Simulation summary

SevenNet-0 (machine-learned potential) run on InNaS (P4/mmm) (remark: without LO-TO splitting) finished: highest-frequency Γ mode without LO–TO splitting = 171 1/cm
DFT (PBE) run on orthorhombic PZT 50/50 (No. 25), biaxial ε∥ = -2.25%, (001) plane (remark: doubtful) finished: electron effective mass m* = 0.53 m_0
DFT (PBEsol) run on Y3Al2InN6 (P31m) finished: static dielectric constant = 12.9
DFT (PBEsol) run on Co2PtAl (Pmmm), +0.8% biaxial strain in the (100) plane finished: density of states within about 0.2 eV of the Fermi energy = 1.188 states/eV per atom, ⟨vF⟩ = 2.294 10⁵ m/s, spin polarization around the Fermi energy = -64.03 %, maximum local spin moment = 1.160 Bohr magnetons, E(ε) − E(0) = 2.074 meV atom⁻¹, average in-plane stress (tensile positive) = 3.410 GPa
optB88-vdW run on trigonal Nb2HfN3 (No. 164) finished: computed energy gap = 0.00 eV
DFT (PBEsol) run on Nb2S5 (Pmmn) (remark: doubtful) finished: hole conductivity effective mass (directional harmonic mean) = 2.225 m_0
hybrid DFT (HSE06) run on hexagonal Na3Sb (P63/mmc), -0.75% biaxial strain in the (0001) plane finished: computed lowest direct bandgap = 1.077 eV [observed: Na3Sb (hexagonal, Na3As type, P63/mmc): band gap = 1.1 eV (n-type)]
HSE06@PBE run on rhombohedral AuInLi6S4 (No. 148) finished: computed lowest direct bandgap = 2.119 eV
Buckingham (force field) run on rutile TiO2 (P42/mnm), +1.5% biaxial strain in the (001) plane, other dimensions held (remark: without LO-TO splitting) finished: highest-frequency Γ mode without LO–TO splitting = 817 1/cm [observed: unstrained TiO2 (rutile, P42/mnm): highest zone-centre phonon = 826 cm⁻¹ (Raman)]
DFT (PBEsol) run on CsLaFeTaO6 (F-43m) (remark: doubtful: the gap is so narrow that the bands may be crossed or inverted) finished: computed energy gap = 0.11 eV
DFT (PBEsol) run on triclinic Sb4O5S5 (No. 2) finished: density of states within about 0.4 eV of the Fermi energy = 0.219 states/eV per atom
AM05 run on monoclinic ZnI2O6 (No. 4), biaxial ε∥ = +0.75%, (001) plane (remark: doubtful: it relaxed to a cell whose proportions differ from the given one's by over 8%) finished: E(ε) − E(0) = 0.419 meV atom⁻¹, average in-plane stress (tensile positive) = 0.507 GPa
DFT (PBEsol) run on tetragonal SnCdSSe (No. 123) finished: density of states within about 0.2 eV of the Fermi energy = 0.187 states/eV per atom, ⟨vF⟩ = 7.425 10⁵ m/s
hybrid DFT (HSE06) run on lead(II) oxide, two-dimensional (2D) nanosheet finished: computed lowest direct bandgap = 3.347 eV
DFT (PBE) run on MnNi9Si2 (P4/mmm) finished: maximum local spin moment = 3.190 Bohr magnetons
DFT (PBE) run on hexagonal indium (No. 194) (remark: without LO-TO splitting) finished: highest-frequency Γ mode without LO–TO splitting = 109 1/cm
DFT (PBEsol) run on trigonal Cd4CaSrSb4 (No. 164), (0001) biaxial strain, ε∥ = +1%, ε⊥ = 0 finished: mean distance to the closest neighbouring atom = 2.966 angstrom, minimum first-shell distance around Ca = 3.246 angstrom, first-shell Ca bond distance (max.) = 3.246 angstrom
PBE+U run on monoclinic MnBa3O4F (No. 15) finished: volume = 17.9 Å³/atom
optB88-vdW run on BaSr2Sn3O9 (P4/mmm) finished: electron effective mass m* = 0.17 m_0
PBE+D3(BJ) run on hexagonal VSeS (No. 187) finished: frequency of the lowest Γ-point optical mode (negative values denote imaginary frequencies) = 20.07 1/cm
DFT (PBEsol) run on monoclinic ZrHfSe4 (No. 14) finished: energy per atom referenced to the P-4m2 structure = -134.8 meV atom⁻¹
DFT (LDA) run on B2 rhodium aluminide finished: density of states within about 0.2 eV of the Fermi energy = 0.252 states/eV per atom, ⟨vF⟩ = 5.363 10⁵ m/s, VRH shear modulus G = 103.4 GPa, E_Hill = 269.0 GPa, C11 = 331.5 GPa, C12 = 172.5 GPa
DFT (PBEsol) run on monoclinic Al2ScIn3N6 (No. 8) finished: computed energy gap = 1.07 eV
GFN1-xTB (tight binding) run on orthorhombic Ge3Si5 (No. 35) (remark: without LO-TO splitting) finished: highest-frequency Γ mode without LO–TO splitting = 435 1/cm